According to DFT (PBEsol), B1 columbium carbide (-0.8% (111) biaxial strain) has a resistivity times mean free path, ρλ (in the basal plane) of 6.945 10⁻¹⁶ Ω m², a resistivity times mean free path, ρλ (along c) of 7.096 10⁻¹⁶ Ω m², an energy relative to the unstrained cell of 2.737 meV/atom and a mean in-plane stress, positive in tension of -5.044 GPa. At the DFT (PBEsol) level, NiAs-type vanadium monophosphide shows a volume of 12.9 Å³ per atom. Experimentally, VP (P63/mmc) has a volume of 13.62 Å³/atom (diffraction). At the AM05 level, K4H3I [Pm-3m] shows a volume of 33.2 Å³ per atom. According to MACE-MPA-0 (machine-learned potential), ZrSiC2 [R3m, no. 160] has a volume of 13.4 Å³ per atom. According to DFT (PBE), L12 LuPt3 [Pm-3m, no. 221] has a volume of 17.1 Å³ per atom. Experiment gives it a volume of 16.33 Å³/atom (diffraction). At the PET-OMAD-S (machine-learned potential) level, calcium carbodiimide (CaCN2) [R-3m, no. 166] (-0.8% (0001) biaxial strain) shows an energy relative to the unstrained cell of 0.610 meV/atom and a mean in-plane stress, positive in tension of -0.873 GPa. At the DFT (PBE) level, rock-salt rubidium fluoride (at p = 2 GPa) shows a calculated band gap of 6.01 eV. Experiment gives RbF (NaCl structure, Fm-3m) at ambient pressure a band gap of 10.3 eV. According to DFT (PBEsol), A15 V3Pt [Pm-3n] (remark: doubtful) has a phonon-limited resistivity at 300 K of 150.7 μΩ cm.